Q: What does r2SCAN give for Na1 Nb1 O5 Si1 (space group Pnma)?
A: The ρ is 3.72 g/cm^3, the energy relative to the most stable decomposition products is 21 meV/atom and the cohesive energy of the solid is 6.14 eV atom⁻¹.

Task: estimate the r2SCAN result for Lu5Y5Ni4Pt4Au2Sn2Bi4Sb4 (space group I-4).
Answer: bulk modulus B 96 GPa

Q: What does r2SCAN give for Fe11 Sb10 Ta9 (space group P-4m2)?
A: The heat of formation is -0.14 eV atom⁻¹.

Task: estimate the AMSET without the carriers' screening of phonons (r²SCAN's bands fitted to HSE06's, with spin-orbit coupling) result for As2 Pt2 Sr1 (space group Pbcn) (temperature: 600, bands: hse06, carriers: electrons, doping: 19).
Answer: n-type carrier mobility at 600 K computed with AMSET 60 cm² V⁻¹ s⁻¹, AMSET electron mobility along the second-best axis at 600 K 55 cm² V⁻¹ s⁻¹, relative contribution of polar optical phonons to electron scattering in the pure crystal at 600 K 97 %, 1/τ_POP (electrons, pure crystal, 600 K) 66.4 per ps, μe (n = 10¹⁹ cm⁻³, 600 K, AMSET) 53 cm² V⁻¹ s⁻¹ and electrical conductivity at an electron concentration of 10¹⁹ cm⁻³ and 600 K (AMSET) 85 S/cm

Task: estimate the r2SCAN result for O8 Pd3 Sn1 (space group Pm) (temperature: 300).
Answer: r2SCAN BTE lattice thermal conductivity along c at 300 K 33.75 W/(m K)

Q: What does r2SCAN give for As2 Be1 In2 P2 Sn1 (space group Fmm2)?
A: The magnetic moment is 0.00 Bohr magnetons per atom.

Task: estimate the r²SCAN, of the electrons alone, at long wavelengths result for B2 F2 O7 P2 (space group P-3).
Answer: birefringence 0.099 and refr. index 1.536

Q: What does r2SCAN give for Ga8 Pd1 Sc2 (space group P4/mmm)?
A: The ρ is 6.67 g/cm^3, the energy relative to the most stable decomposition products is 2 meV/atom, the cohesive energy of the solid is 3.67 eV atom⁻¹ and the Fermi-level density of states is 0.30 per eV per atom.

As measured, GeO2 (P3221) has a volume of 13.53 Å³/atom (diffraction).
Q: What does HSE06 give for alpha-quartz germanium dioxide (space group P3221)?
A: The mean atomic volume is 14.1 Å³ per atom.

Q: What does r2SCAN give for the (001) face of B1 Ta1 W2 (space group Pmmn)?
A: The γ_surf is 4.12 J/m².

Task: estimate the r2SCAN result for the (131) face of Cs1 Fe2 Te2 (space group Cmmm).
Answer: ionisation energy 3.38 eV

Task: estimate the G0W0@r²SCAN result for LiAg2Sb (space group Pmmn).
Answer: G0W0 quasiparticle lifetime of electrons 2 eV above the Fermi level 15.3 fs, G0W0 electron inelastic mean free path at 2 eV 12.5 nm, G0W0 electron inelastic mean free path at 5 eV 2.5 nm, inelastic lifetime τ of 2 eV holes in the G0W0 approximation 14.7 fs and hot-hole inelastic mean free path λh at 2 eV from one-shot GW 10.1 nm

Task: estimate the a learned potential, on a structure that the potential relaxed and DFT didn't result for Cu2Hg3Ga2S2Cl6 (space group P-1).
Answer: V_MLIP (MLIP-relaxed geometry, not DFT-relaxed) 24.02 Å³ per atom, E_f (MLIP energy and geometry, not DFT-relaxed) -0.812 eV atom⁻¹ and ΔE_MLIP vs. competing phases (MLIP-relaxed, not DFT-relaxed) 46 meV/atom

Task: estimate the HSEsol result for CuTiO3 (space group P-1).
Answer: mean atomic volume 10.2 Å³ per atom

Task: estimate the r2SCAN result for C3 Cs1 F15 Hf6 N6 O2 (space group P3m1).
Answer: magnetic moment 0.00 Bohr magnetons per atom

Q: What does PBEsol give for the (100) face of H2 Ir1 Mg1 (space group P4/mmm)?
A: The γ_surf is 1.26 J/m².

Task: estimate the r²SCAN+rVV10 with independent particles and HSE06's gap, at 1550 nm result for chalcopyrite AgInSe2 (space group I-42d) (gap: HSE06, wavelength: 1550, thickness: 500).
Answer: refractive index at 1550 nm (for photon energies below the direct gap) 2.87 and double refraction at 1550 nm (if that is longer than the direct-gap wavelength) 0.050

Task: estimate the r2SCAN result for Al3 Ca2 Hf18 N23 (space group R3m).
Answer: heat of formation -1.82 eV atom⁻¹

Task: estimate the r2SCAN result for Au4Be2Bi (space group Cmcm).
Answer: heat of formation -0.07 eV atom⁻¹

Q: What does r2SCAN give for F4 In1 Tb1 (space group Pmc21) (remark: 4f moments left out)?
A: The magnetic moment is 0.00 Bohr magnetons per atom.

Task: estimate the r2SCAN result for Cr3CN2 (space group P4/mmm).
Answer: magnetic moment 0.03 Bohr magnetons per atom

Task: estimate the Boltzmann equation in r²SCAN+U result for Sr(VO)2(PO4)2 (space group Fdd2) (remark: without scattering by spins).
Answer: ratio of maximum to minimum directional lattice thermal conductivity at 300 K from the Boltzmann transport equation with r2SCAN+U 1.53, smallest principal value of the lattice thermal conductivity tensor at 300 K from the Boltzmann transport equation with r²SCAN+U 3.59 W/(m K) and r2SCAN+U direction-averaged lattice thermal conductivity κL at 300 K 4.30 W/(m K)

Measurements on MgO (Fm-3m) find a density of 3.58 g/cm³ (Irtran 5) and a cohesive energy of 238.9 kcal/mol (enthalpy of atomisation at 298 K).
Task: estimate the r2SCAN result for wurtzite magnesium oxide (space group P63mc).
Answer: ρ 2.84 g/cm^3, energy relative to the most stable decomposition products 114 meV/atom and cohesive energy of the solid 5.13 eV atom⁻¹

Q: What does r2SCAN give for the (100) surface of La3Ti2Ge4N11 (space group P4)?
A: The work function is 4.47 eV.